Crystal  Symmetry  Case  Method  Remark  Average volume per atom [Å3/atom]  measured
hcp Cu  P63/mmc  +1.6% biaxial strain in the (0001) plane  SevenNet-0 (machine-learned potential)  -  12.0  unstrained Cu (Fm-3m): volume 11.60 Å³/atom (diffraction)
CoSi  Fm-3m, cubic  -  r²SCAN  -  12.4  -
In8CuAg3  C222, orthorhombic  -1.5% equibiaxial strain in (001)  r²SCAN  -  21.2  -
CuAu-ordered InAgS2  -  -  r²SCAN  -  24.5  InAgS2 (R-3m): volume 19.76 Å³/atom (diffraction)
Ni3PdSi4  Pm, monoclinic  +3% equibiaxial strain in (001)  GFN1-xTB (tight binding)  doubtful: it relaxed to a cell whose proportions differ from the given one's by over 8%  14.7  -
TiCaN2  P-6m2, hexagonal  -  GGA-PBE  -  13.9  TiCaN2 (Pmmn): volume 13.41 Å³/atom (293 K, diffraction)
Fe2MnGe  R-3m, rhombohedral  -1.5% equibiaxial strain in (0001)  GGA-PBE  doubtful  11.3  -
Ga3Al3N5P  P3m1  +0.5% uniaxial strain along [1-100]  PET-MAD-S 1.6 (machine-learned potential)  -  12.1  -
CuAu2  P-3m1, trigonal  -0.75% equibiaxial strain in (0001)  EAM (force field)  -  14.8  -
GaCuSTe  R3m, rhombohedral  -  GGA-PBEsol  -  22.3  -
HfSSe  R3m  -  r²SCAN  -  24.4  -
zinc-blende GaP  F-43m, cubic  -  GGA-PBE  -  21.0  volume 20.24 Å³/atom (diffraction)